Calculated properties

Task: estimate the r2SCAN+D4 result for Ga2Al2N3As [Cmm2, no. 35].
Answer: heat of formation -0.7 eV atom⁻¹

Task: estimate the PET-OMAD-S (machine-learned potential) result for Sn4S5 [I4/m, no. 87] (remark: without LO-TO splitting).
Answer: ω_max(Γ) 211 1/cm

Task: estimate the DFT (r2SCAN) result for TaAl [P2_13, no. 198].
Answer: crystal density 10.08 g/cm³, average distance from each atom to its closest neighbor 2.684 Å, a 5.155 Å and average of the 13 shortest interatomic distances from the Al site 2.957 Å

Task: estimate the hybrid DFT (HSE06) result for YLaAl2Si2 [P-3m1, no. 164].
Answer: bulk elastic modulus 84 GPa

Q: What does AM05 give for B2 TiCo [Pm-3m, no. 221] (remark: doubtful: the run may have ended in a false, metastable or unconverged electronic or spin state)?
A: The net magnetization is 0.0 μB per atom.

Task: estimate the r2SCAN0+SOC result for Cd4HgSeTe4 [I-4] (-1.2% uniaxial strain along [110]).
Answer: calculated band gap 1.8 eV

Q: What does WC give for CdZn3O4 [R-3m]?
A: The heat of formation is -1.5 eV atom⁻¹.

Task: estimate the vdW-DF3-opt2 result for Y5N4 [R-3m, no. 166].
Answer: DOS near EF (about ±0.2 eV) 0.266 states/eV per atom

Q: What does DFT (r2SCAN) give for Pd2B [Pnnm, no. 58]?
A: The lowest q = 0 optical phonon frequency ν_opt (minus sign if imaginary) is 94.43 1/cm.

Task: estimate the DFT-PBEsol result for SrLaRu2Sn2 [P4mm, no. 99].
Answer: heat of formation -0.4 eV atom⁻¹

Task: estimate the hybrid DFT (HSE06) result for copper(I) aluminate [I-42d, no. 122] (remark: without LO-TO splitting).
Answer: ω_max(Γ) 800 1/cm
Experiment gives CuAlO2 (delafossite, R-3m) a highest zone-centre phonon of 767 cm⁻¹ (powder, Raman spectroscopy).

Q: What does hybrid DFT (HSE06) give for AuGa7 [Fm-3m, no. 225]?
A: The heat of formation is 0.0 eV atom⁻¹.